Se in Pm-3m
functional: r²SCAN
volume per atom: 22.2 Å^3/atom
lab value: Se (P21/c): volume = 28.47 Å³/atom (173 K, diffraction)

HfTiO4 (hafnium titanate) in Pmma, Pmma chemical order, 100% hetero-pairs
functional: PET-OMAD-S (machine-learned potential)
configurational energy (Pmn21 ordering taken as zero): 6.642 meV/atom

GeSiO4 in P2_1/c
functional: GGA-PBEsol
average electron effective mass: 0.28 mₑ

Cu3Au5 in I4/mmm, -0.8% strain applied along the [110] axis
functional: GGA-PBEsol
electronic density of states near the Fermi level (within about 0.2 eV): 0.285 states/eV per atom
strain energy Es: 0.229 meV/atom
axial stress under uniaxial loading (tensile positive): -0.533 GPa

Hf2SSe3 in P3m1, biaxial ε∥ = -2%, (0001) plane
functional: r²SCAN+rVV10
strain energy Es: 10.34 meV/atom
mean in-plane stress (negative in compression): -3.405 GPa

Zr2SSe3, 2D sheet, same cell size and shape as Mo2SSe3
functional: LDA
remark: doubtful
electron work function: 5.64 eV

Hf2GeSiO8 in Pmmm
functional: GGA-PBE
volume per atom: 10.8 Å^3/atom

Hf3InN4 in Pm-3m
functional: GGA-PBE
wavenumber of the lowest-lying optical phonon at the Brillouin zone centre (negative if imaginary): 118.2 cm-1

Ag5LiF6 in P-3m1, same cell size and shape as Na5LiF6
functional: PW91
remark: doubtful
electronic density of states near the Fermi level (within about 0.4 eV): 0.113 states/eV per atom

Al3PAs2 in P3m1, at 3 GPa
functional: PBE0
calculated direct band gap: 3.848 eV

In3AlN4 in Pmm2
functional: PET-OMAD-S+D3(BJ) (machine-learned potential)
Hill shear modulus: 60.48 GPa
Young's modulus (Voigt–Reuss–Hill average): 160.3 GPa
isotropic Poisson ratio (VRH): 0.325
theoretical Vickers hardness (Hv, empirical model): 9.132 GPa
polycrystalline longitudinal sound velocity: 6.031 km/s
transverse sound velocity vt of the polycrystalline aggregate: 3.070 km/s

MgZnO2 in Cm, -1% strain applied along the [100] axis
functional: rigid-ion Morse (force field)
volume per atom: 11.8 Å^3/atom